First-principles data

ZrW2O8 in P-1; G₀W₀@r²SCAN; calculated E_g^G₀W₀: 2.68 eV; vs measured: ZrW2O8 (P213): optical gap = 4.0 eV (at an unstated temperature)